Experiment gives MgGeN2 (Pna21) a band gap of 4.28 eV (film, optical transmittance) and a density of 4.41 g/cm³ (X-ray density, X-ray powder diffraction). We ran hybrid DFT (HSE06) on MgGeN2 (space group I-42d, tetragonal) and found that its calculated smallest direct gap is 4.00 eV, its volumetric mass density is 4.44 g cm⁻³ and its formation energy ΔEcp relative to the most competing phases is 29 meV atom⁻¹.
When SnKAs (P63mc) is measured, the volume is 31.13 Å³/atom (diffraction). We ran r2SCAN+rVV10 on SnKAs (space group P63mc, hexagonal) and found that its volume per atom is 31.4 A^3/atom.